Simulation summary

NbTi2Mo3N6 in P3m1 was studied in DFT (PBE), where its volume equals 10 Å³ per atom. MnFeNi₂P₂ in Pmn2₁ (+1% uniaxial strain along [100]) was studied in DFT (PBE), where its magnetic moment equals 0.5 μB per atom. SnGeSi in P-3m1 was studied in DFT (PBEsol), where its volume equals 25 Å³ per atom. Within LAK, ordered BaSe₀.₇₅S₀.₂₅ in Pm3̄m is found to have a shear modulus (Hill average) of 23.87 GPa, a Young's modulus (Hill average) of 59.89 GPa, an elastic constant C11 of 90.06 GPa, an elastic constant C12 of 15.90 GPa and an elastic constant C44 of 17.65 GPa. B1 rubidium chloride was studied in r2SCAN meta-GGA, where its volume equals 36 Å³ per atom. When it is measured, the volume is 35.60 Å³/atom (diffraction). VSnS2Se2 in P-3m1 was studied in WC, where its magnetic moment equals 0.2 μB per atom. TiAl in P-6m2 (+0.8% biaxial strain in the (11-20) plane) was studied in DFT (PBEsol), where its volume equals 16 Å³ per atom. Within DFT-LDA, LiAgO in F4̄3m (remark: without LO-TO splitting) is found to have a highest zone-center phonon of 263 cm⁻¹. Within DFT (PBE), V₂TaMoO₈ in Cmmm (-2.25% uniaxial strain along [100], other dimensions held) is found to have a mean distance to the nearest neighbour of 1.962 Å, a shortest distance from Mo to its first shell of neighbours of 1.933 Å and a longest distance from Mo to its first shell of neighbours of 2.027 Å. Within PW91, B2 YRh in Pm3̄m (at 4 GPa) is found to have a calculated band gap of 0.0 eV. Within PW91, lead metastannate in Amm2 is found to have a volume of 14 Å³ per atom. Measurements on PbSnO3 (Fd-3m) find a volume of 15.39 Å³/atom (diffraction). Within DFT (PBE), ordered MnSe₀.₅Te₀.₅ in P6̄m2 (remark: doubtful) is found to have a formation energy of -0.2 eV per atom.